crystal & symmetry & system & theory & volume [Å³ per atom] & lab value \\
\hline
α-PbO2-type silica & - & - & r2SCAN & 7.7 & SiO2 (P3221): volume 12.58 Å³/atom (298 K, diffraction) \\
tetragonal NbW6Al & P4/mmm & +1.6% biaxial strain in the (001) plane & PBEsol & 16.0 & - \\
FePdS2 & P-6m2 & -2% uniaxial strain along [0001] & MACE-MPA-0 (machine-learned potential) & 15.3 & - \\
USbTe & P4/nmm & - & MACE-MPA-0 (machine-learned potential) & 28.0 & volume 28.15 Å³/atom (diffraction) \\
cubic Ni6InO8 & Fm-3m & - & MACE-MPA-0 (machine-learned potential) & 13.2 & - \\
orthorhombic C12H4N4S3 & Pna21 & at 3 GPa & r2SCAN+D3(BJ) & 10.6 & C12H4N4S3 (Pna21) at ambient pressure: volume 12.41 Å³/atom (173 K, diffraction) \\
orthorhombic Ge3SnS3Te & Amm2 & - & PET-OMAD-S (machine-learned potential) & 22.6 & - \\
tetragonal CrRh5 & P4/mmm & +1.2% uniaxial strain along [100] & PBEsol & 13.2 & - \\